Computed values

Compound & Symmetry & Case & Method & Remark & Result & experiment \\
\hline
rock-salt AgBr & Fm$\bar{3}$m, #225 & - & revPBE+D3 & - & highest Γ-point phonon frequency including LO-TO splitting 132 1/cm; longitudinal optical phonon frequency at the Γ point 132 1/cm & zone-centre LO phonon = 138 cm⁻¹ (NaCl type) \\
orthorhombic Cs$_2$SO$_4$ & - & - & vdW-DF2 & - & unit cell dimension a 8.367 Å; b 6.388 Å; lattice parameter c 11.183 Å & a = 8.239, b = 6.256, c = 10.937 Å (diffraction, on the paper's own axes) \\
Ba$_4$Ge$_3$S$_9$Cl$_2$ & P6$_3$, #173 & - & PBE0 & - & theoretical smallest direct gap 4.62 eV & band gap = 2.91 eV (hexagonal) \\
tetragonal SrWO$_4$ & - & r2SCAN-optimized structure & HSE06 & - & theoretical smallest direct gap 6.07 eV & - \\
Ti$_3$GeC$_2$ MAX phase & - & - & rev-vdW-DF2 & the same as without the splitting, since it is a metal in rev-vdW-DF2 & highest Γ-point phonon frequency including LO-TO splitting 667 1/cm & - \\
cubic Laves phase ZrMo$_2$ & - & - & r²SCAN-L & - & unit cell dimension a 7.607 Å & a = 7.61 Å (diffraction) \\
ottemannite Sn$_2$S$_3$ & Pnma, #62 & - & HSE06 & - & theoretical band gap 1.59 eV & band gap = 1.15 eV (powder, optical measurement) \\
GdNi & Cmcm, #63 & - & HSEsol & - & E$_{form}$ -0.35 eV/atom & formation enthalpy = -60 kJ/mol (298 K, high temperature calorimetry) \\
CaMg2Bi2 & P-3m1 & - & HSE06 & - & theoretical band gap 1.03 eV & - \\
calcite-type CoCO$_3$ & - & - & vdW-DF-cx & - & rigidity modulus μ of the isotropic aggregate 58.0 GPa; polycrystalline Young's modulus E 152 GPa; isotropic Poisson ratio ν 0.307; C11 253 GPa; C12 115 GPa; C13 83.7 GPa & - \\
full-Heusler Ru$_2$TiGe & - & - & vdW-DF-cx & - & E$_{form}$ -0.72 eV/atom & - \\
Sn$_2$P$_2$S$_6$ & Pc, #7 & - & r²SCAN0 & it relaxed far from the starting structure & theoretical band gap 3.76 eV & - \\
NaB$_{15}$ & Imma, #74 & - & revPBE+D3 & - & unit cell dimension a 5.779 Å; b 10.203 Å; lattice parameter c 8.319 Å & a = 5.847, b = 10.298, c = 8.415 Å (diffraction, on the paper's own axes) \\
LiH & Fm$\bar{3}$m, #225 & r2SCAN-optimized structure & LC-ωPBE & - & theoretical band gap 8.93 eV & - \\
MgNi$_3$C & Pm$\bar{3}$m, #221 & - & B3LYP & - & cell volume per atom 11.1 Å³/atom & - \\
orthorhombic HoFeO$_3$ & - & - & revPBE+D3 & - & ε$_s$ 46.2 & - \\